Na2CaBr4 [C2/m] by DFT-PBEsol → bulk modulus K 17 GPa
ScZr4In [Cmmm] by PET-OMat-S (machine-learned potential) → bulk modulus K 72 GPa
HfZr5Au2N2 [I4/mmm] by DFT-PBEsol → bulk modulus K 176 GPa
Ti7Fe4Co2 [C2/m] by EAM (force field) → bulk modulus K 145 GPa
NiAgCu5 [I4mm] by EAM (force field) → bulk modulus K 115 GPa
Au2In [Cmc21] by DFT-PBEsol → bulk modulus K 105 GPa
BaCaPb [P4/nmm] by DFT-PBEsol → bulk modulus K 27 GPa
BaMn3As3 [P63/m] by MACE-MPA-0 (machine-learned potential) → bulk modulus K 54 GPa
HfZrPd12In2 [I4/mmm] by PET-OMat-S (machine-learned potential) → bulk modulus K 153 GPa
Ta5AlSi2 [I4/mcm] by PET-OMAD-S (machine-learned potential) → bulk modulus K 191 GPa
Lu2SiGeO7 [Cm] by DFT-r2SCAN → bulk modulus K 149 GPa
Bi2Te3 [Cm] by rVV10 → bulk modulus K 31 GPa; vs observed: Bi2Te3 (R-3m): bulk modulus 37.4 GPa (at room temperature)